Computed values

Task: estimate the r2SCAN result for TiSnGeSiO8 (space group P1).
Answer: static permittivity 5.3

Task: estimate the PBEsol result for the (0001) surface of InGaO3 (space group R-3) (14.1 Å film).
Answer: electron affinity 4.46 eV

Task: estimate the PBE result for the (11-20) surface plane of ZnInAlO4 (space group R3m) (film thickness 6.6 Å).
Answer: surface energy 0.99 J/m²

Task: estimate the SevenNet-0 (machine-learned potential) result for NiSi2 (space group Fm-3m).
Answer: volume 13.4 Å³ per atom
In experiments on it, the volume is 13.17 Å³/atom (diffraction).

Q: What does r2SCAN give for silicon incorporated on the antimony sublattice (SiSb) in CdSbS2Br (space group C2/m) (25% Si substitution)?
A: The net spin moment of the cell is 1 μB and the largest spin moment on one atom is 0.268 μB.

Q: What does LDA (VWN) give for the (100) surface plane of Hg2In (space group I4/mmm) (film thickness 5.5 Å)?
A: The density of states within about 0.2 eV of the Fermi level is 0.577 states/eV per atom.

Task: estimate the PBEsol result for Mo6PtAl (space group Pm-3).
Answer: density of states within about 0.4 eV of the Fermi level 0.657 states/eV per atom

Q: What does PBEsol give for palladium incorporated on the platinum sublattice (PdPt) in MnFe3Pt2Ni2 (space group Pmmm) (1/8 substitution)?
A: The density of states within about 0.4 eV of the Fermi level is 1.103 states/eV per atom, the spin polarisation near the Fermi level is -32.77 %, the net spin moment of the cell is 54.06 μB and the largest spin moment on one atom is 2.999 μB.